First-principles data

We ran PBE on Cd2PCl [No. 156] and found that its calculated energy gap is 0.00 eV.
We ran PBE+D3(BJ) on a 2D sheet of ZnIn2S4 (bilayer, 180° twist, S above subsurface S) and found that its calculated energy gap is 0.00 eV.
We ran PBE+D3(BJ) on BaSrZn2N2F2 [No. 99] ((1+1) SL) and found that its calculated energy gap is 1.28 eV.
When Zn2SeS [No. 156] ((2+2) SL) is calculated with PBE0, the calculated energy gap is 3.15 eV.
When Cd0.5Zn0.5S0.5Se0.5 (wurtzite, P63mc) is measured, the band gap is 2.43 eV (film, 300 K, optical transmission). We ran PBEsol on CdZnSeS [No. 115] ((2+2) SL) and found that its calculated energy gap is 1.12 eV.
In experiments on MoSeS (P3m1), the optical gap is 1.78 eV (film, 1 layer, 0 K, photoluminescence of the neutral exciton). When MoSeS [No. 6] ((1+1) SL) is calculated with LDA, the calculated energy gap is 0.64 eV.
When a 2D sheet of Ga2SeS (double layer, interlayer rotation 180°, Se at the Ga top site) is calculated with PBE+D3(BJ), the calculated energy gap is 1.70 eV.
We ran B3LYP+D3(BJ)-ATM on GdScO3 [No. 156] ((1+1) SL) (remark: doubtful: the step to a band edge, which was taken from another method's bands, may not hold here) and found that its calculated energy gap is 5.74 eV.
When NiPd [No. 187] ((1+1) SL) is calculated with PBE, the calculated energy gap is 0.00 eV.
When AgAuYTlO4 [No. 187] ((2+2) SL) is calculated with PBEsol, the calculated energy gap is 0.00 eV.
We ran PBE on Sn4TeSSe2 [No. 123] ((2+2) SL) and found that its calculated energy gap is 0.00 eV.
When Ga4P2AsSb [No. 82] is calculated with HSE06@PBE, the calculated energy gap is 1.44 eV.
When TiNbRu4Al2 [No. 123] ((2+2) SL) is calculated with PBE, the calculated energy gap is 0.00 eV.
When Mg4SiGe [No. 123] ((1+1) SL) is calculated with WC, the calculated energy gap is 0.00 eV.
We ran PBE+D3(BJ) on Mg3AsP [Cmme] (1 + 1 superlattice) and found that its calculated energy gap is 0.53 eV.
When SnGe3S2TeSe [No. 6] ((1+1) SL) is calculated with LDA, the calculated energy gap is 0.20 eV.
When a 2D sheet of PtSSe is calculated with PBE, the calculated energy gap is 1.54 eV.
When a 2D sheet of MnS2 (parallel bilayer, S-on-S stacking) is calculated with PBE+D3(BJ), the calculated energy gap is 0.00 eV.
When a 2D sheet of TaSTe (double layer, interlayer rotation 180°, S at the Te top site) is calculated with PBEsol, the calculated energy gap is 0.00 eV.
We ran rev-vdW-DF2 on Zr2Ta2Si3Ge [Pm] and found that its calculated energy gap is 0.00 eV.
When Na2BiSbS3Te [Cm] (1 + 1 superlattice) is calculated with PBEsol, the calculated energy gap is 0.78 eV.
We ran HSE06 on CdHgZn2Se2Te2 [No. 6] ((1+1) SL) and found that its calculated energy gap is 1.10 eV.
We ran SCAN on MgCu2Si [No. 194] and found that its calculated energy gap is 0.00 eV.
We ran GLLB-SC on a sheet of HfS2 (two layers, parallel, S over Hf) and found that its calculated energy gap is 2.10 eV.